Computed values

The point defect Sb_Sn in Pd5SnP in P4/mmm, No. 123 (substitution level 1/4) was studied in r2SCAN, where its N(E) within ~0.4 eV of EF equals 0.417 states/eV per atom. Li3PSSe3 in Cm was studied in vdW-DF-cx, where its calculated energy gap equals 2.26 eV. As measured, undoped LaPO4 (P21/c) has an optical gap of 8.0 eV (host exciton creation energy near 10 K). The neutral point defect V_La in lanthanum phosphate in P21/c, No. 14 (supercell size: 24 atoms) was studied in HSE06, where its calculated largest gap near EF equals 5.414 eV, its calculated energy gap between occupied and unoccupied states equals 0.860 eV, its total spin magnetic moment of the cell equals 3 Bohr magnetons and its largest on-site spin moment equals 0.546 Bohr magnetons. Within LDA, a free-standing 2D crystal of NbWS4 in Cm, No. 8 (layer count 2) is found to have a calculated energy gap of 0.00 eV. Within r2SCAN, LaScZn2 in P4/mmm, No. 123 is found to have an E_form of -0.35 eV/atom. Within BEEF-vdW, the (11-20) surface of Zr2TaSiC4 in P3m1 (8.5 Å film) is found to have a N(E) within ~0.2 eV of EF of 0.298 states/eV per atom. Mg2MnAu9 in P4/mmm, No. 123 was studied in r2SCAN, where its spin polarization P close to the Fermi level equals -11.74 % and its largest on-site spin moment equals 4.479 Bohr magnetons. Within SCAN+rVV10, the (010) surface plane of Rh2Si in Pnma, No. 62 (film thickness 7.8 Å) (remark: doubtful: it includes the strain energy of another functional's geometry) is found to have a specific surface energy of 2.56 J m⁻². Magnéli phase Ti6O11 was studied in OFR2, where its N(E) within ~0.4 eV of EF equals 0.473 states/eV per atom, its spin polarization P close to the Fermi level equals 41.94 % and its largest on-site spin moment equals 0.455 Bohr magnetons. The (110) surface plane of Sc3RuPt2 in P4/mmm, No. 123 (film thickness 4.6 Å) was studied in HSE06 (remark: doubtful), where its N(E) within ~0.2 eV of EF equals 0.544 states/eV per atom. LaMoO4 in C2/c, No. 15 was studied in PET-OMat-S (machine-learned potential), where its Hill shear modulus equals 52.99 GPa, its Hill Young's modulus EH equals 138.9 GPa, its Poisson's ratio from the Hill-averaged bulk and shear moduli equals 0.310, its vL (polycrystal) equals 5.702 km s⁻¹, its speed of sound (shear waves, polycrystal) equals 2.991 km s⁻¹ and its θD from elastic constants equals 413.6 K. Within SevenNet-l3i5 (machine-learned potential), V2Co2SiGe in P-4m2 is found to have an energy relative to the composition-weighted average of VCoSi and VCoGe in their F-43m forms of 0.310 meV per atom.